At the DFT (r2SCAN) level, potassium mercury selenide (KHgSe) [C2/m] shows an atomic volume of 31 Å³/atom. At the PET-OMat-S (machine-learned potential) level, Al10AsP7Sb2 [Pm] shows an atomic volume of 18 Å³/atom. At the DFT (PBEsol) level, infinite-layer CaCuO₂ shows an atomic volume of 12 Å³/atom. According to Stillinger-Weber (force field), Zn2HgS3 [Cmc21] has an atomic volume of 21 Å³/atom. According to DFT (PBEsol), GaSbO4 [C2/m] has an atomic volume of 13 Å³/atom. According to DFT (PBEsol), Cr₂C (dichromium carbide) [R3̄m] has an atomic volume of 10 Å³/atom. According to DFT (PBEsol), Ga₂AsSb [I4̄2d] has an atomic volume of 26 Å³/atom. At the PET-OMat-S (machine-learned potential) level, cobalt aluminum silicide (Co₂AlSi) [P2₁] shows an atomic volume of 11 Å³/atom. At the hybrid DFT (HSE06) level, BaZnSe2 [P42/m] shows an atomic volume of 36 Å³/atom. According to vdW-DF2, Ag2In2STe2Se [C2] has an atomic volume of 34 Å³/atom. At the DFT (PBEsol) level, magnesium molybdenum silicide (MgMo₂Si₂) [P4/mbm] shows an atomic volume of 14 Å³/atom. At the DFT (PBEsol) level, strontium manganese tin oxide (Sr₂Mn₂SnO₈) [C2/m] shows an atomic volume of 13 Å³/atom. According to DFT (r2SCAN), Ag₂ZnSiO₄ [Pc] has an atomic volume of 13 Å³/atom. In experiments on it, the volume is 12.98 Å³/atom (diffraction). According to PET-OMat-S (machine-learned potential), Ta3Nb9Cr4 [Pm-3m] has an atomic volume of 17 Å³/atom. At the DFT (PBEsol) level, Te (tellurium) [P2₁2₁2₁] shows an atomic volume of 34 Å³/atom. Experimentally, Te (P3221) has a volume of 33.77 Å³/atom (diffraction). According to DFT (PBEsol), the Fe-Al compound Fe₃Al₅ [P4/mmm] has an atomic volume of 12 Å³/atom. According to MACE-MPA-0 (machine-learned potential), the Ti-Mo-Pt compound Ti₃Mo₂Pt [Cmmm] has an atomic volume of 16 Å³/atom. At the hybrid DFT (HSE06) level, barium indium telluride (BaIn₂Te₄) [I422] shows an atomic volume of 38 Å³/atom. According to PET-MAD-S 1.6 (machine-learned potential), RbSnCl₂I [P2₁/m] has an atomic volume of 37 Å³/atom. At the EAM (force field) level, the Co-Ni-Cu compound Co₂Ni₂Cu [P3̄m1] shows an atomic volume of 11 Å³/atom. According to DFT (r2SCAN), tantalum molybdenum carbide (TaMoC₂) [P4/mmm] has an atomic volume of 11 Å³/atom. At the PET-OMAD-S (machine-learned potential) level, Tl₃InCu₂Cl₄Br₄ [Amm2] shows an atomic volume of 26 Å³/atom. At the MACE-MPA-0 (machine-learned potential) level, KLi7O4 [P-43m] shows an atomic volume of 10 Å³/atom. At the DFT (r2SCAN) level, titanium iridium silicide (TiIrSi) [Pnma] shows an atomic volume of 14 Å³/atom. At the DFT (PBEsol) level, the Sr-Mg-Ti-Pt compound SrMgTiPt₂ [I4̄m2] shows an atomic volume of 21 Å³/atom. At the DFT (r2SCAN) level, the Rh-Au-Cu compound RhAuCu₂ [P4/mmm] shows an atomic volume of 14 Å³/atom. According to DFT (r2SCAN), Hf₂Zr₂V₃Fe₃W₂ [R3m] has an atomic volume of 16 Å³/atom. At the DFT (PBEsol) level, the Ti-Ta-Nb compound Ti₃TaNb [C2/m] shows an atomic volume of 17 Å³/atom. At the HSE06+D3 level, copper zirconium sulfide (Cu₂ZrS₃) [P2₁/m] shows an atomic volume of 19 Å³/atom. According to PET-OMat-S (machine-learned potential), yttrium manganese sulfide (Y₂MnS₄) [Fd3̄m] has an atomic volume of 24 Å³/atom. According to DFT (PBEsol), BaYTeSeH [Pmmm] has an atomic volume of 28 Å³/atom. According to SevenNet-0 (machine-learned potential), CaNbIr2Al [I-4m2] has an atomic volume of 20 Å³/atom.